orthorhombic ZnSiN<sub>2</sub> (+1.6% biaxial strain in the (010) plane) was studied in DFT (r2SCAN), where its E<sub>strained</sub> − E<sub>unstrained</sub> equals 6.799 meV/atom and its half-trace of the in-plane stress tensor (compression negative) equals 6.716 GPa.
Within DFT-PBE, TlGaAlP<sub>3</sub> [Imm2] is found to have an enthalpy of formation of -0.25 eV per atom.
Within PBE+D3, Mg<sub>4</sub>HgO<sub>5</sub> [Immm] is found to have an electron band mass of 0.31 m_e.
Cd<sub>8</sub>S<sub>3</sub>Te<sub>5</sub> [P3m1] (+2% uniaxial strain along [0001], other dimensions held) was studied in DFT-PBEsol, where its average nearest-neighbor distance ⟨d<sub>NN</sub>⟩ equals 2.667 angstrom, its shortest bond length from Te to its first coordination sphere equals 2.783 angstrom and its maximum first-shell bond length around tellurium equals 2.854 angstrom.
ScAlN<sub>2</sub> [R-3m] (R-3m order with 38% unlike pairs) was studied in DFT (r2SCAN), where its mean atomic volume equals 9.8 Å3/atom.
Within DFT-PBEsol, CdZnSnGeO<sub>6</sub> [R3] is found to have an electron band mass of 0.19 m_e.
Within DFT-PBEsol, SiO2 [Fddd] (+2.4% uniaxial strain along [001]) is found to have an a of 4.691 angstrom, a unit-cell parameter b of 9.394 angstrom, a lattice parameter c of 15.15 angstrom, a volumetric mass density of 2.390 g cm⁻³, an average nearest-neighbor distance ⟨d<sub>NN</sub>⟩ of 1.618 angstrom and a shortest bond length from O to its first coordination sphere of 1.613 angstrom. In experiments on unstrained SiO2 (hexagonal), the density is 2650 kg/m³ (298 K).
Cs2PtCl6 [Fm-3m] was studied in HSEsol (remark: doubtful: the step to a band edge, which was taken from another method's bands, may not hold here), where its computed energy gap equals 3.41 eV. When it is measured, the optical gap is 2.16 eV (powder).
SnO2 [P6222] was studied in PBE+D3, where its electron band mass equals 0.35 m_e. Measurements on SnO2 (P42/mnm) find an electron mass of 0.3 m_e (density-of-states).
BiCuSeO [P4/nmm] (+0.8% uniaxial strain along [100]) was studied in DFT-PBE (remark: doubtful), where its applied uniaxial stress (σ > 0 for tension) equals 0.835 GPa.
In2SbBi [P21/m] (+2.4% biaxial strain in the (001) plane) was studied in DFT-PBE, where its density of electronic states g(E) within roughly 0.2 eV on either side of the Fermi level equals 0.302 states/eV per atom and its half-trace of the in-plane stress tensor (compression negative) equals 0.830 GPa.
Within DFT-PBE, rutile TaO<sub>2</sub> [P4<sub>2</sub>/mnm] (+2.25% shear strain between [001] and [100]) is found to have a density of electronic states g(E) within roughly 0.2 eV on either side of the Fermi level of 0.404 states/eV per atom, an E<sub>strained</sub> − E<sub>unstrained</sub> of 2.007 meV/atom and a shear stress τ of 2.401 GPa.
Within GFN1-xTB (tight binding), Ge<sub>5</sub>C [P-62m] (+2% biaxial strain in the (0001) plane, other dimensions held) is found to have a density of electronic states g(E) within roughly 0.4 eV on either side of the Fermi level of 0.096 states/eV per atom, an E<sub>strained</sub> − E<sub>unstrained</sub> of 9.794 meV/atom and a half-trace of the in-plane stress tensor (compression negative) of 3.705 GPa.
WAs<sub>2</sub> [C2/m] (-2.4% biaxial strain in the (010) plane) was studied in DFT-PBE, where its maximum first-shell bond length around arsenic equals 2.970 angstrom and its relative change in the (010) interplanar spacing equals 2.189 %.
Mg<sub>2</sub>SnGeO<sub>6</sub> [R3] was studied in SevenNet-0 (machine-learned potential), where its C<sub>44</sub> equals 60.02 GPa, its Hill-averaged Poisson ratio equals 0.293, its isotropic aggregate V<sub>P</sub> equals 6.913 km s⁻¹, its shear sound speed (polycrystalline) equals 3.741 km s⁻¹ and its θ<sub>D</sub> from elastic constants equals 560.6 K.
Within DFT-PBEsol, a sheet of AsI3 (+2% biaxial strain in its plane) is found to have an average nearest-neighbor distance ⟨d<sub>NN</sub>⟩ of 2.855 angstrom, a vertical distance between the top and bottom atoms of 3.289 angstrom, a shortest bond length from As to its first coordination sphere of 2.855 angstrom and a maximum first-shell bond length around arsenic of 2.855 angstrom.
CoNi [Fd-3m] was studied in MACE-MPA-0 (machine-learned potential), where its total energy with respect to the R-3m-ordered phase equals -1.206 meV/atom.
wurtzite MgTe [P63mc] (+3% biaxial strain in the (10-10) plane) was studied in hybrid DFT (HSE06), where its computed energy gap equals 2.93 eV. In the lab, unstrained MgTe (β, wurtzite, P63mc) shows a band gap of 3.49 eV (direct).
Within DFT-PBE, Cd<sub>3</sub>Zn<sub>3</sub>C<sub>2</sub>Te<sub>2</sub> [Cmm2] is found to have an a of 7.234 angstrom, a unit-cell parameter b of 8.326 angstrom, a lattice parameter c of 6.908 angstrom, a volumetric mass density of 6.485 g cm⁻³, an average nearest-neighbor distance ⟨d<sub>NN</sub>⟩ of 2.314 angstrom and a shortest bond length from Te to its first coordination sphere of 2.824 angstrom.
Within hybrid DFT (HSE06), GeSi2 [P-3m1] is found to have a computed smallest direct gap of 1.825 eV.
Sb<sub>4</sub>SSe<sub>2</sub>Te<sub>3</sub> [Cm] (-1% biaxial strain in the (001) plane) was studied in PBE+D3(BJ), where its maximum first-shell bond length around selenium equals 2.989 angstrom and its relative change in the (001) interplanar spacing equals 0.805 %.
rutile TiO2 [P42/mnm] was studied in DFT-PBE (remark: doubtful: it includes the strain energy of another functional's geometry), where its total-energy difference E − E_P6222 equals -4.79 meV/atom.
Within DFT (r2SCAN), PtFe<sub>5</sub> [P-3m1] is found to have a density of electronic states g(E) within roughly 0.2 eV on either side of the Fermi level of 0.630 states/eV per atom, a spin polarization near the Fermi level of -55.67 % and a maximum spin magnetic moment on a single atom of 2.973 μ_B.
MoCo<sub>2</sub> [Fd-3m] was studied in DFT-PBEsol, where its mean atomic volume equals 11.6 Å3/atom.